Computed values

Formula  Space group  Case  lab value  Functional  Remark  Result
TaMoSe2Te2  P-6m2  -1.2% uniaxial strain along [1-100]  -  rev-vdW-DF2  -  mean transverse strain 0.333 %
Ag4BN2Cl  P4/mmm  -  -  HSE06@PBE  doubtful: the step to a band edge, which was taken from another method's bands, may not hold here  theoretical smallest direct gap 1.172 eV
cubic cesium calcium bromide  -  -  -  GGA-PBEsol  -  volume 36.0 Å³/atom
ZrTiSi2  Pmn21  +0.8% biaxial strain in the (010) plane  -  GGA-PBE  -  volume 16.5 Å³/atom
hcp copper  -  (0001)-plane biaxial strain: -1%  -  GGA-PBE  -  lowest optical phonon at the zone centre (negative if imaginary) 111.1 cm⁻¹
Sn3Hf3N8  Imm2  same cell size and shape as Sn3Ge3N8  -  GGA-PBEsol  -  hole mass (harmonic mean over directions) 0.649 m_e
WMoSe4  P21/m  -  Mo0.5W0.5Se2 (monolayer, P63/mmc): optical gap 1.65 eV (monolayer, 12 K, photoluminescence)  PBE+D3(BJ)  -  theoretical band gap 0.00 eV
chromium nitride (CrN)  I4/mmm  (001)-plane biaxial strain: -0.5%  -  SevenNet-l3i5 (machine-learned potential)  -  energy relative to the unstrained cell 0.040 meV/atom; mean in-plane stress, positive in tension -0.201 GPa
diplatinum silicide (Pt2Si)  P63/mmc  at 10 gigapascals  Pt2Si (I4/mmm) at ambient pressure: volume 15.49 Å³/atom (diffraction)  PET-OMat-S (machine-learned potential)  -  volume 14.4 Å³/atom
Zr9Nb  P-6m2  at 10 gigapascals  -  r2SCAN meta-GGA  -  lattice constant a 3.110 Å; lattice constant c 25.06 Å; density 7.231 g/cm³; mean distance to the nearest neighbour 3.070 Å; mean distance from the Zr site to its 12 nearest neighbours 3.101 Å
ZrOSe  P-4m2  -  -  GGA-PBE  doubtful: it relaxed to a cell whose proportions differ from the given one's by over 8%  volume 23.4 Å³/atom
C14 TaCo2  P63/mmc  -  -  r2SCAN meta-GGA  -  density of states within about 0.4 eV of the Fermi level 1.312 states/eV per atom
ordered AlP0.5As0.5  R3m  (0001)-plane biaxial strain: -1.2%  -  PET-OMat-S+D3(BJ) (machine-learned potential)  -  volume 21.1 Å³/atom
MgZn2O3  Cm  (001)-plane biaxial strain: +1.5%  MgZn2O3 (alloy, P63mc): band gap 3.99 eV (film, optical transmission)  HSE06@PBE  -  theoretical band gap 3.41 eV
Mg3Zn3SSe5  Cm  +0.75% biaxial strain in the (001) plane  -  DFT-LDA  -  volume 23.6 Å³/atom
AgCuIn4  I422  -  -  vdW-DF-C09  -  bulk modulus 70 GPa
ordered CdSnS1.5Se0.5  Cm  at 6 gigapascals  -  GGA-PBEsol  -  volume 20.7 Å³/atom
ordered ZnTe0.25Se0.5S0.25  P-42m  -  -  HSE06 hybrid DFT  -  theoretical smallest direct gap 1.848 eV
PrCo3Ga2  P6/mmm  -  -  GGA-PBE  4f levels left out  theoretical gap between filled and empty bands at the mesh's k-points, which can be wider than the band gap (0 if under 0.1 eV) 0.00 eV
CsCdI2Br  Pmmm  +2.4% uniaxial strain along [010], other dimensions held  -  PET-MAD-S 1.6 (machine-learned potential)  -  energy relative to the unstrained cell 3.066 meV/atom; uniaxial stress, positive in tension 1.004 GPa
Zn2AsI  R3m  -  -  PET-OMat-S (machine-learned potential)  doubtful: it relaxed to a cell whose proportions differ from the given one's by over 8%  elastic constant C44 11.13 GPa
WSTe  P3m1  on the lattice of HfSTe  -  PBE+rVV10L  -  mean Fermi velocity 1.538 10⁵ m/s
HfZr2Nb2N5  I4mm  on the lattice of HfTa2Nb2N5  -  GGA-PBE  -  density of states within about 0.2 eV of the Fermi level 0.315 states/eV per atom
STO (SrTiO3)  P4mm  (001)-plane biaxial strain: +1.6%  unstrained SrTiO3 (Pm-3m): density 5.13 g/cm³ (specific gravity)  GGA-PBEsol  -  lattice constant a 3.951 Å; lattice constant c 3.857 Å; density 5.060 g/cm³; mean distance to the nearest neighbour 2.105 Å; longest distance from Sr to its first shell of neighbours 2.794 Å; strain normal to the (001) plane -1.183 %